{"formula": "BaSr2CoSi2O8", "sg": "P-3m1, No. 164", "xc": "r2SCAN", "remark": "doubtful", "mean electron effective mass [electron masses]": 2.73}
{"formula": "TiPd", "sg": "P4/nmm, No. 129", "xc": "r2SCAN", "volume [Å³ per atom]": 16, "experimental value": "TiPd (Pm-3m): volume 16.08 Å³/atom (diffraction)"}
{"formula": "Pt2SiGe3", "sg": "Pm, No. 6", "xc": "PBEsol", "volume [Å³ per atom]": 17}
{"formula": "carbon (C)", "sg": "Fd-3m, No. 227", "case": "[110] axis strained uniaxially by -0.5%", "xc": "r2SCAN", "volume [Å³ per atom]": 6, "experimental value": "unstrained C (Fd-3m): volume 5.67 Å³/atom (313 K, diffraction)"}